Simulation summary

Q: What does DFT (r2SCAN) give for Ti2CSn MAX phase (space group P63/mmc)?
A: The a is 3.169 Å, the c lattice constant is 13.72 Å, the D_calc is 6.301 g/cm³, the mean nearest-neighbour distance is 2.344 Å, the d_min(Sn–first shell) is 2.952 Å and the longest Sn bond length in the first coordination shell is 3.169 Å.
As measured, it has a = 3.163, c = 13.679 Å (211 MAX phase) and a density of 6.4 g/cm³ (theoretical density from lattice parameters).

Task: estimate the Stillinger-Weber (force field) result for a 2D slab of MoTe2 (in-plane ε_xx = ε_yy = +4%).
Answer: lowest zone-center optical phonon frequency (negative if imaginary) 117.2 cm-1

Task: estimate the DFT (PBE) result for Cr3S4-type Fe3Se4 (FM).
Answer: ΔH_f -0.2 eV per atom
In experiments on Fe3Se4 (C2/m), the formation enthalpy is -212.2 kJ/mol, or -0.3142 eV/atom.

Task: estimate the DFT (PBE) result for monoclinic VNb2Ta2N5 (space group C2/m) (at a pressure of 9 GPa).
Answer: calculated band-gap energy 0.0 eV

Task: estimate the DFT (PBEsol) result for NbBGe2 (space group R3m) (at 5 GPa).
Answer: a 3.152 Å, c lattice constant 20.21 Å, D_calc 7.131 g/cm³, mean nearest-neighbour distance 2.348 Å, d_min(B–first shell) 2.200 Å and longest B bond length in the first coordination shell 2.262 Å

Q: What does SCAN give for NiAs-type ScTe (space group P6_3/mmc) ((0001) biaxial strain, ε_∥ = +3%, ε_⊥ = 0) (remark: doubtful)?
A: The average v_F is 3.616 10⁵ m/s.

Task: estimate the DFT (PBEsol) result for HfOS (space group P213).
Answer: a 5.629 Å, D_calc 8.435 g/cm³, mean nearest-neighbour distance 2.224 Å, d_min(Hf–first shell) 2.056 Å and longest Hf bond length in the first coordination shell 2.056 Å
Experimentally, it has a = 5.682 Å (single crystal, X-ray diffraction).

Q: What does PET-OMAD-S (machine-learned potential) give for orthorhombic SnSi3CGe3 (space group Pmm2)?
A: The Voigt–Reuss–Hill shear modulus is 42.82 GPa, the aggregate Young's modulus Y (VRH) is 109.8 GPa, the Poisson's ratio from the Hill-averaged bulk and shear moduli is 0.283, the calculated Vickers hardness (empirical relation) is 6.465 GPa, the longitudinal wave velocity of the polycrystalline aggregate is 5.481 km/s and the S-wave velocity of the polycrystalline material is 3.017 km/s.

Task: estimate the AM05 result for trigonal LuYO3 (space group P3m1) (+0.8% [0001] uniaxial strain).
Answer: average volume per atom 13 Å^3/atom

Q: What does DFT (PBE) give for a 2D slab of Si3C5 (remark: doubtful)?
A: The E_vac − E_CBM is 4.2 eV.

Q: What does DFT (PBEsol) give for hexagonal W2TaN3 (space group P-62c)?
A: The mean density of states in a window of roughly ±0.4 eV centred on E_F is 0.435 states/eV per atom.

Q: What does HSE06+D3(BJ) give for In7P5As2 (space group Imm2) (Imm2 order with 43% unlike pairs) (remark: doubtful: it includes the strain energy of another functional's geometry)?
A: The relative energy vs. the Imm2 ordering with 29% heteroatomic pairs is 0.193 meV/atom.

Q: What does DFT (r2SCAN) give for monoclinic Al8Cu3Rh (space group C2)?
A: The mean density of states in a window of roughly ±0.4 eV centred on E_F is 0.335 states/eV per atom.

Q: What does DFT (r2SCAN) give for monoclinic IrTaO4 (space group P2_1/c) (at a pressure of 20 GPa)?
A: The a is 4.902 Å, the cell parameter along the b axis is 4.859 Å, the c lattice constant is 4.876 Å, the D_calc is 12.50 g/cm³, the mean nearest-neighbour distance is 1.979 Å and the d_min(Ta–first shell) is 1.964 Å.

Q: What does DFT (PBEsol) give for rhombohedral AlScO3 (space group R3m)?
A: The directionally averaged hole effective mass (harmonic mean) is 0.866 m0.

Task: estimate the DFT (LDA) result for trigonal LiBSe2 (space group P3m1) (biaxially strained by +3% in the (0001) plane).
Answer: average volume per atom 18 Å^3/atom

Task: estimate the HSE06@PBE result for rhombohedral BaB2ZrO6 (space group R-3) ((0001) biaxial strain, ε_∥ = -3%, ε_⊥ = 0).
Answer: calculated band-gap energy 7.0 eV

Q: What does DFT (PBEsol) give for tetragonal Pd2CoFe9 (space group P4/mmm) ((001) biaxial strain, ε_∥ = +1.5%, ε_⊥ = 0) (remark: doubtful)?
A: The E_strained − E_unstrained is 6.291 meV/atom.

Q: What does DFT (r2SCAN) give for NiGe (space group F-43m) (remark: doubtful: it includes the strain energy of another functional's geometry)?
A: The ΔH_f is 0.3 eV per atom.

Task: estimate the hybrid DFT (HSE06) result for rhombohedral BiSbCr2O6 (space group R3).
Answer: calculated band-gap energy 1.8 eV

Task: estimate the DFT (PBE) result for SmFe2Ni3P3 (space group Cmcm).
Answer: a 3.666 Å, cell parameter along the b axis 11.53 Å and c lattice constant 11.32 Å

Q: What does DFT (r2SCAN) give for orthorhombic Ta2SrNaO6 (space group Cmmm)?
A: The ΔH_f is -3.1 eV per atom.

Task: estimate the DFT (PBE) result for orthorhombic Ag3Zn (space group Cmmm) (using the AuAg3 cell parameters).
Answer: mean nearest-neighbour distance 2.908 Å and mean distance between the zinc site and the 12 closest atoms 2.932 Å

Q: What does DFT (LDA) give for tetragonal ordered In0.5Ga0.5Se (space group I4cm)?
A: The mean density of states in a window of roughly ±0.2 eV centred on E_F is 0.127 states/eV per atom.

Task: estimate the SevenNet-l3i5 (machine-learned potential) result for C54 TiSi2 (biaxially strained by +1% in the (001) plane).
Answer: average volume per atom 14 Å^3/atom
In experiments on unstrained TiSi2 (Fddd), the volume is 14.14 Å³/atom (diffraction).

Task: estimate the DFT (PBEsol) result for Ga2NP (space group Cm) (+1.5% uniaxial strain along [001]).
Answer: calculated band-gap energy 0.0 eV

Q: What does DFT (PBE) give for monoclinic ordered In0.5Ga0.5N (space group Cm) (+1.5% [010] uniaxial strain)?
A: The longest Ga bond length in the first coordination shell is 2.043 Å and the average lateral strain is -0.387 %.

Q: What does LDA (VWN) give for Zr2CN (space group C2/m) (remark: doubtful: it includes the strain energy of another functional's geometry)?
A: The energy difference ΔE with respect to the C2/m ordered configuration is 1.609 meV/atom.

Task: estimate the DFT (LDA) result for a 2D slab of SnO (uniaxial Δa/a_0 = +4.8%, with a the shortest lattice vector).
Answer: VBM depth below vacuum 5.7 eV

Task: estimate the DFT (PBE) result for GeSi5C6 (space group P3m1).
Answer: D_calc 3.637 g/cm³, mean nearest-neighbour distance 1.905 Å, a 3.129 Å, c lattice constant 15.36 Å and mean distance between the germanium site and the 4 closest atoms 1.962 Å

Task: estimate the DFT (LDA) result for trigonal W2SSeTe2 (space group P3m1) (biaxially strained by +3% in the (0001) plane).
Answer: average volume per atom 22 Å^3/atom

Task: estimate the GLLB-SC result for CdHgS2 (space group R3m) (on the lattice of MgHgS2).
Answer: electron effective mass m* 0.09 m0